Simulation summary

Calculations on AsBr₃Cd₂Cs₂ in P4̄m2 with r2SCAN+rVV10 yield a density of 4.78 g/cm^3, a signed distance to the hull of all other phases (positive above) of 36 meV per atom and an E_coh per atom of 2.72 eV/atom.

With r2SCAN, without spin-orbit coupling, at 300 K, we obtain for AgBr₃GaH₂Si₃ in P1̄ an electron DOS mass of 0.39 m0 and a hole density-of-states effective mass of 1.53 m0.

With DFT-r2SCAN, we obtain for rubidium tungstate (Rb₂WO₄) in I4/mmm a net magnetization of 0.00 μB/atom.

Calculations on strontium triarsenide (SrAs₃) in C2/m with r2SCAN+rVV10 yield a calculated Eg of 0.00 eV.

Calculations on Al₄Ga₂O₉ in C2/m with DFT-HSE06 yield a calculated direct band gap of 5.63 eV.

Calculations on the (1 1 0) AgCd₄Li₃Rh₄Sn₄ surface in P4̄3m with DFT-r2SCAN (remark: on the LiRh2AgCd2Sn2 side of (110), next to Rh) yield a r2SCAN activation energy for dissociation of adsorbed H₂ of 0.03 eV, a transition-state energy ETS for dissociative adsorption of H₂ (r²SCAN) of -0.31 eV and an energy of dissociatively adsorbed H₂ with adjacent fragments, using the r²SCAN functional of -0.51 eV.

Calculations on LiHgZn2BS5 in P1 with DFT-HSE06 yield a calculated direct band gap of 3.25 eV.

Calculations on MgFe12Sn12 in P6/mmm with DFT-r2SCAN (remark: the magnetic order is undecided) yield a largest atomic magnetic moment of 2.70 μB, a spontaneous magnetization of 0.78 T, a magnitude of the spin polarisation P at the Fermi energy of 12 % and an E(lowest non-FM order) − E(FM) of 0.5 meV per magnetic atom.

With r2SCAN+rVV10, we obtain for As₄Bi₃O₁₆Y in P4̄ an EST(h⁺) of 0.17 eV and a hole polaron level depth (ε_pol − E_VBM) of 1.03 eV.

Calculations on Pt₂Sb in Pnma with DFT-r2SCAN yield a net magnetization of 0.00 μB/atom.

With DFT-r2SCAN, we obtain for interstitial H in Zr4Co7Ga in R-3m an Eb of one added H atom of 0.09 eV, a ΔV_rel(H_i) of 3.2 Å³, a difference in total cell magnetic moment (with minus without one interstitial H atom) of 0.01 μB and a drop in the cell's total magnetization with one H atom added of -0.01 μB.

Calculations on GeS₂Sc₄ in Cmcm with DFT-r2SCAN yield a density of 3.87 g/cm^3, a signed distance to the hull of all other phases (positive above) of 27 meV per atom, an E_coh per atom of 5.24 eV/atom and a DOS at EF of 0.65 per eV per atom.

Calculations on NbRuTa₂ in Fm3̄m with DFT-r2SCAN yield a density of 13.93 g/cm^3, a signed distance to the hull of all other phases (positive above) of 20 meV per atom, an E_coh per atom of 7.45 eV/atom and a DOS at EF of 0.59 per eV per atom.

Calculations on ordered Ba₀.₅Ca₀.₅Sn in Pmn2₁ with DFT-r2SCAN yield a cell volume per atom of 34.8 Å3/atom.

Calculations on IrPd12Au3Sb16 in P-3m1 with DFT-r2SCAN yield a formation energy from the elements of -0.33 eV/atom.

Calculations on a neutral Co vacancy in Mn4Co4Rh4SnSb3 in P-43m with DFT-r2SCAN yield a vacancy-induced change in total magnetic moment of -2.9 μB.

With DFT-r2SCAN, we obtain for Fe₄Pt₂Y in P4₂/mnm a formation energy from the elements of -0.42 eV/atom.

Experimentally, BaCuN (C2/c) has a volume of 20.67 Å³/atom (diffraction). With r2SCAN+rVV10, we obtain for BaCuN in C2/c a cell volume per atom of 20.3 Å3/atom.

With DFT-r2SCAN, we obtain for the (5 0 1̄) Hf₃O₂₀Sn₇ surface in P2/m a surface formation energy of 1.29 J m-2.

Calculations on the (1 1 0) C₃N₄Ti₈ surface in I4/mmm with DFT-r2SCAN yield a surface formation energy of 1.76 J m-2.

Calculations on F incorporated on the O sublattice in tungsten dioxydichloride (WO₂Cl₂) in Cc with the study of a defect in HSE06 (with r2SCAN+rVV10's lattice and size correction) yield a donor level below the CBM (HSE06) of 0.88 eV and a deepest defect transition level measured from the nearer of the VBM and CBM (HSE06) of 0.88 eV.

Calculations on NiHg4 in Im-3m with r2SCAN+rVV10 yield a G of 37 GPa and an E of 96 GPa.

With DFT-HSE06, we obtain for Sr7BeMn16F48 in Cm a formation energy from the elements of -3.23 eV/atom.

With DFT-r2SCAN, we obtain for the (010) surface of Mn5OsN2 in Cmmm a surface formation energy of 0.83 J m-2.

Calculations on Sr2CdWO6 in P21/c with r2SCAN+rVV10 yield a formation energy from the elements of -2.69 eV/atom.

With DFT-r2SCAN, we obtain for F₁₄K₂Mg₄Ti in C2/m a cell volume per atom of 12.5 Å3/atom.

With r2SCAN+U, we obtain for AsFe₂O₈V in Pmmn a largest atomic magnetic moment of 3.96 μB, a spontaneous magnetization of 0.00 T and an E(lowest non-FM order) − E(FM) of -24 meV per magnetic atom.

Calculations on As₄Ge₂HgIn₂Si₃ in Cc with DFT-r2SCAN yield an electronic dielectric permittivity εel (r2SCAN meta-GGA) of 15.20.

With r2SCANh, we obtain for Ag₃₂IrN₁₅O₁₆S₈ in P1 a density of 6.58 g/cm^3.

Calculations on In2SiO5 in Pnnm with DFT-HSE06 yield a calculated Eg of 3.84 eV.

Calculations on CuReN2 in P-6m2 with DFT-r2SCAN yield a density of 10.80 g/cm^3, a signed distance to the hull of all other phases (positive above) of -126 meV per atom and an E_coh per atom of 5.42 eV/atom.

Calculations on Ni8Cu3ZnGa2Ge5 in Pm with DFT-r2SCAN yield a cell volume per atom of 13.1 Å3/atom.